Hf₄BiAsP₂ [P6̄m2, #187], Y_Hf (3-fold site), substituted fraction x = 1/16 by r²SCAN => unit cell dimension a 3.782 Å, c-axis lattice parameter 13.07 Å, average distance from the dopant site to its 3 nearest neighbors 2.678 Å, ΔV_atom/V_atom 1.427 %
Zn₃Al₂Zr₃N₈ (zinc aluminum zirconium nitride) [Cm, #8], S_N (site 5 of 6), substituted fraction x = 1/16 by r²SCAN => unit cell dimension a 11.44 Å, b lattice parameter 6.892 Å, c-axis lattice parameter 5.365 Å, average distance from the dopant site to its 4 nearest neighbors 2.315 Å, ΔV_atom/V_atom 2.849 %
CaF2-type PtAl₂, Hg_Al, substituted fraction x = 1/16 by r²SCAN => unit cell dimension a 5.939 Å, average distance from the dopant site to its 4 nearest neighbors 2.693 Å, ΔV_atom/V_atom 1.957 %
double perovskite Cs₂NaYbCl₆, Ca_Na, substituted fraction x = 1/4 by GGA-PBEsol (remark: doubtful) => unit cell dimension a 10.63 Å, ΔV_atom/V_atom 0.752 %
ordered Cd₀.₅Zn₀.₅Te [Pmc2₁, #26] by HSE => unit cell dimension a 4.466 Å, b lattice parameter 7.788 Å, c-axis lattice parameter 7.366 Å, ρ_calc 5.614 g cm⁻³, mean nearest-neighbour (NN) spacing 2.706 Å, minimum interatomic distance 2.660 Å
clinopyroxene MnGeO₃ by HSE (remark: not the ground state) => unit cell dimension a 9.958 Å, b lattice parameter 9.323 Å, c-axis lattice parameter 5.298 Å, ρ_calc 4.856 g cm⁻³, mean nearest-neighbour (NN) spacing 1.815 Å, β angle of the conventional unit cell 102.5 deg; vs measured: a = 9.914, b = 9.273, c = 5.274 Å (298 K, neutron powder diffraction, on the paper's own axes); MnGeO3 (orthopyroxene (enstatite type), Pbca): density 4.777 g/cm³ (X-ray lattice constants)
Sn3Ge2SiN8 [R3m], C substituting for N (site 1 of 4), 1 in 32 by r²SCAN => unit cell dimension a 6.057 Å, c-axis lattice parameter 14.88 Å, average distance from the dopant site to its nearest neighbor 1.855 Å, ΔV_atom/V_atom 0.504 %
TaNb5C6 [R32], O substituting for C (site 3 of 3), 1 in 12 by r²SCAN => unit cell dimension a 6.399 Å, c-axis lattice parameter 13.31 Å, average distance from the dopant site to its 5 nearest neighbors 2.202 Å, ΔV_atom/V_atom -0.273 %
ScIn₄GaN₆ (scandium indium gallium nitride) [P3, #143], Ge_In (site 1 of 2), substituted fraction x = 1/12 by r²SCAN => unit cell dimension a 6.001 Å, c-axis lattice parameter 5.548 Å, average distance from the dopant site to its 4 nearest neighbors 1.900 Å, ΔV_atom/V_atom -1.345 %
wolframite-type NiMoO₄ by GGA-PBEsol => unit cell dimension a 4.508 Å, b lattice parameter 5.612 Å, c-axis lattice parameter 4.858 Å
ordered Ge₀.₆Si₀.₄ [I4̄m2, #119], Bi_Si (site 1 of 2), substituted fraction x = 1/20 by r²SCAN => unit cell dimension a 3.960 Å, c-axis lattice parameter 27.99 Å, average distance from the dopant site to its 4 nearest neighbors 2.701 Å, ΔV_atom/V_atom 1.567 %
MgCdTe2 [Pmc21], Se substituting for Te (site 1 of 2), 12.5% Se by HSE => unit cell dimension a 4.570 Å, b lattice parameter 7.895 Å, c-axis lattice parameter 7.456 Å, average distance from the dopant site to its 4 nearest neighbors 2.668 Å, ΔV_atom/V_atom -2.715 %
Pt₂Si (platinum silicide) [P31m, #157], Cr_Si (site 1 of 2), substituted fraction x = 1/9 by GGA-PBEsol => unit cell dimension a 6.591 Å, c-axis lattice parameter 3.460 Å, average distance from the dopant site to its 9 nearest neighbors 2.566 Å, ΔV_atom/V_atom 0.647 %
Nb₃Ni₅Sb₅ (niobium nickel antimonide) [C2, #5] by r²SCAN => unit cell dimension a 13.04 Å, b lattice parameter 5.944 Å, c-axis lattice parameter 9.237 Å
Cs4O5At [I4], F substituting for O (site 2 of 2), 1 in 15 by r²SCAN => unit cell dimension a 9.119 Å, c-axis lattice parameter 6.033 Å, average distance from the dopant site to its nearest neighbor 2.850 Å, ΔV_atom/V_atom 0.787 %
SrMg₆Ag₂ intermetallic [P4/mmm, #123], K_Sr, substituted fraction x = 1/4 by r²SCAN (remark: doubtful: the k-mesh, or the interpolation on it, may be too coarse) => unit cell dimension a 4.465 Å, c-axis lattice parameter 10.78 Å
Sc₂Ge₃S₃Te₃ [R3m, #160], Mg_Sc (3-fold site), substituted fraction x = 1/6 by rVV10 => unit cell dimension a 3.965 Å, c-axis lattice parameter 63.04 Å, average distance from the dopant site to its 3 nearest neighbors 2.472 Å, ΔV_atom/V_atom 0.157 %
α-PbO2-type GeO2 [Pbcn] by HSE => unit cell dimension a 4.307 Å, b lattice parameter 5.316 Å, c-axis lattice parameter 4.761 Å, ρ_calc 6.374 g cm⁻³, mean nearest-neighbour (NN) spacing 1.864 Å, average distance from Ge to its 6 nearest neighbors 1.890 Å; vs measured: GeO2 (tetragonal, P42/mnm): density 6.28 g/cm³ (single crystal)
TiRuP (titanium ruthenium phosphide) [P31m, #157], S_P (next to 6 Ru and 3 Ti), substituted fraction x = 1/9 by r²SCAN => unit cell dimension a 6.207 Å, c-axis lattice parameter 3.683 Å, average distance from the dopant site to its 9 nearest neighbors 2.477 Å, ΔV_atom/V_atom -0.004 %
chalcopyrite AgAlSe₂, P_Al, substituted fraction x = 1/8 by r²SCAN => unit cell dimension a 6.010 Å, c-axis lattice parameter 10.99 Å, average distance from the dopant site to its 4 nearest neighbors 2.512 Å, ΔV_atom/V_atom 0.995 %
CrB-type MnB by r²SCAN => unit cell dimension a 2.973 Å, b lattice parameter 7.623 Å, c-axis lattice parameter 2.945 Å; vs measured: a = 3.01, b = 7.639, c = 2.942 Å (single crystal, single-crystal X-ray diffraction, on the paper's own axes)
La₂Cu₂O₅ (lanthanum copper oxide) [Pbam, #55], Gd_La, substituted fraction x = 1/8 by GGA-PBEsol => unit cell dimension a 5.432 Å, b lattice parameter 10.35 Å, c-axis lattice parameter 3.839 Å, ΔV_atom/V_atom -0.436 %
rhombohedral BiFeO3 [R3c], Li substituting for Bi, 1 in 8 by r²SCAN => unit cell dimension a 5.521 Å, c-axis lattice parameter 13.82 Å, average distance from the dopant site to its 6 nearest neighbors 2.345 Å, ΔV_atom/V_atom -2.367 %
RuB₂ (ruthenium boride) [Pmmn, #59], Si_Ru, x_Si = 12.5% by r²SCAN => unit cell dimension a 2.881 Å, b lattice parameter 4.631 Å, c-axis lattice parameter 4.000 Å, average distance from the dopant site to its 8 nearest neighbors 2.148 Å, ΔV_atom/V_atom -0.720 %
ordered Sn₀.₁₂₅Ge₀.₂₅Si₀.₆₂₅ [P4̄2m, #111], Bi_Sn, substituted fraction x = 1/4 by r²SCAN => unit cell dimension a 5.650 Å, c-axis lattice parameter 5.625 Å, average distance from the dopant site to its 4 nearest neighbors 2.647 Å, ΔV_atom/V_atom 0.393 %
RuSn₂ intermetallic [I4/mcm, #140], Os_Ru, x_Os = 25% by r²SCAN => unit cell dimension a 6.392 Å, c-axis lattice parameter 5.761 Å, average distance from the dopant site to its 10 nearest neighbors 2.814 Å, ΔV_atom/V_atom 0.255 %
Cs₂K₂HgSb₂ (cesium potassium mercury antimonide) [R3̄m, #166], Ag_Hg, substituted fraction x = 1/4 by r²SCAN => unit cell dimension a 6.143 Å, c-axis lattice parameter 32.19 Å, average distance from the dopant site to its 2 nearest neighbors 2.628 Å, ΔV_atom/V_atom -0.837 %
Zn₃Si₃WO₁₂ [R3, #146] by HSE => unit cell dimension a 10.97 Å, c-axis lattice parameter 7.410 Å
MAX-phase Ti₂GaC, Mn_Ga, substituted fraction x = 1/8 by r²SCAN => unit cell dimension a 3.059 Å, c-axis lattice parameter 13.49 Å, average distance from the dopant site to its 12 nearest neighbors 2.961 Å, ΔV_atom/V_atom 0.395 %
SnWO5 [C2], Al substituting for Sn, 1 in 4 by r²SCAN => unit cell dimension a 12.68 Å, b lattice parameter 4.803 Å, c-axis lattice parameter 5.490 Å, average distance from the dopant site to its 6 nearest neighbors 1.936 Å, ΔV_atom/V_atom -2.603 %
VFePt₂ intermetallic [Pmmn, #59] by r²SCAN (remark: doubtful) => unit cell dimension a 4.376 Å, b lattice parameter 5.421 Å, c-axis lattice parameter 4.739 Å, ρ_calc 14.68 g cm⁻³, mean nearest-neighbour (NN) spacing 2.675 Å, minimum interatomic distance 2.675 Å
γ-Ti₃O₅ [C2/c, #15], Si_O (site 1 of 3), substituted fraction x = 1/20 by r²SCAN => unit cell dimension a 10.04 Å, b lattice parameter 5.176 Å, c-axis lattice parameter 7.384 Å, average distance from the dopant site to its 4 nearest neighbors 2.378 Å, ΔV_atom/V_atom 4.376 %